Calculated properties

Measurements on SnS2 (CdI2 type, P-3m1) find a smallest direct gap of 2.88 eV (single crystal, forbidden direct transitions, optical absorption).
Task: estimate the DFT-PBEsol result for SnS$_{2}$ [P2$_{1}$/c, #14].
Answer: calculated minimum direct energy gap 1.622 eV

Q: What does DFT-HSE06 give for Zn$_{3}$Y$_{2}$O$_{6}$ [R3m, #160]?
A: The calculated minimum direct energy gap is 3.098 eV.

Task: estimate the SCAN0 result for Sr$_{3}$TeS$_{6}$ [C2/m, #12] (remark: doubtful).
Answer: calculated minimum direct energy gap 1.734 eV

Task: estimate the HSE06+D3 result for C3H9ClPb [P21/m] (at 4 GPa).
Answer: calculated minimum direct energy gap 5.385 eV

Task: estimate the DFT-HSE06 result for ordered Hf$_{0.75}$Ti$_{0.25}$O$_{2}$ [P$\bar{4}$m2, #115] (same cell size and shape as Hf$_{3}$ZrO$_{8}$).
Answer: calculated minimum direct energy gap 3.724 eV

Task: estimate the r²SCAN0 result for ordered Hf$_{0.75}$Zr$_{0.25}$S$_{2}$ [R$\bar{3}$m, #166].
Answer: calculated minimum direct energy gap 2.626 eV

Task: estimate the GW (G0W0@r²SCAN) result for AgCNS [C2/c] (+3% uniaxial strain along [100], other dimensions held).
Answer: calculated minimum direct energy gap 4.201 eV

Task: estimate the DFT-HSE06 result for Sc$_{3}$InAlN$_{5}$ [R3m, #160].
Answer: calculated minimum direct energy gap 2.842 eV

Task: estimate the HSE06@PBE result for Zn$_{2}$CdS$_{3}$ [Cmc2$_{1}$, #36].
Answer: calculated minimum direct energy gap 2.831 eV

As measured, C10H8 (P21/c) has a band gap of 5.0 eV (lower end of the quoted range of measured gaps).
Q: What does DD-RSH-CAM give for C$_{10}$H$_{8}$ [P2$_{1}$/c, #14]?
A: The calculated minimum direct energy gap is 5.544 eV.

Q: What does DFT-HSE06 give for Pb$_{2}$SnO$_{4}$ [I4/mmm, #139] (same cell size and shape as Ba$_{2}$SnO$_{4}$)?
A: The calculated minimum direct energy gap is 3.176 eV.

In the lab, unstrained LiO (P63/mmc) shows an optical gap of 3.0 eV (powder, 295 K, UV/Vis diffuse reflectance).
Q: What does ωB97X give for hexagonal LiO [P6$_{3}$/mmc, #194] (-4.5% equibiaxial strain in (10$\bar{1}$0), other strain components zero)?
A: The calculated minimum direct energy gap is 10.52 eV, the energy relative to the unstrained structure is 29.26 meV atom⁻¹ and the average in-plane normal stress (+ tensile, − compressive) is -11.23 GPa.

Q: What does DFT (LDA) give for CH$_{3}$N$_{3}$O$_{2}$S [P$\bar{1}$, #2] (under an applied pressure of 1.5 GPa)?
A: The calculated minimum direct energy gap is 4.053 eV.

Task: estimate the HISS result for Mg$_{3}$LuSc$_{2}$N$_{3}$O$_{3}$ [C2/m, #12].
Answer: calculated minimum direct energy gap 2.554 eV and direction-averaged hole mass m$_{h}$ (harmonic mean) 0.361 m0

Task: estimate the GW (G0W0@PBE) result for W$_{2}$CrSe$_{4}$Te$_{2}$ [P3m1, #156] (+1.5% equibiaxial strain in (0001), other strain components zero).
Answer: calculated minimum direct energy gap 0.627 eV

Task: estimate the HISS result for C$_{3}$H$_{5}$Cl$_{5}$NNb [Pna2$_{1}$, #33].
Answer: calculated minimum direct energy gap 4.138 eV

Task: estimate the DFT-HSE06 result for LiS [P6$_{3}$/mmc, #194].
Answer: calculated minimum direct energy gap 2.237 eV

Task: estimate the SCAN+rVV10 result for In$_{2}$Al$_{4}$As$_{5}$Sb [P3m1, #156] (same cell size and shape as In$_{2}$Al$_{4}$P$_{5}$Sb).
Answer: calculated minimum direct energy gap 1.094 eV

Q: What does evGW0@r²SCAN give for ordered In$_{0.25}$Sc$_{0.75}$N [R3m, #160] (ε$_{biax}$ = +1.2% in the (0001) plane)?
A: The calculated minimum direct energy gap is 2.585 eV.

Q: What does LAK give for KNaSr$_{2}$Cl$_{6}$ [R3, #146] ([11$\bar{2}$0] axis strained uniaxially by +2.25%)?
A: The calculated minimum direct energy gap is 5.765 eV.

In the lab, unstrained PbCO3 (Pnma) shows a band gap of 4.4 eV.
Q: What does DFT-HSE06 give for PbCO$_{3}$ [Pmmn, #59] (same cell size and shape as BaCO$_{3}$)?
A: The calculated minimum direct energy gap is 4.926 eV.

Q: What does GW (G0W0@r²SCAN) give for Mg2Zn3SeSTe3 [C2221]?
A: The calculated minimum direct energy gap is 2.966 eV.

Q: What does DFT-HSE06 give for a 2D sheet of CdI$_{2}$?
A: The calculated minimum direct energy gap is 3.688 eV.

Task: estimate the DFT-PBEsol result for Nb2SnO6 [C2/c].
Answer: calculated minimum direct energy gap 1.788 eV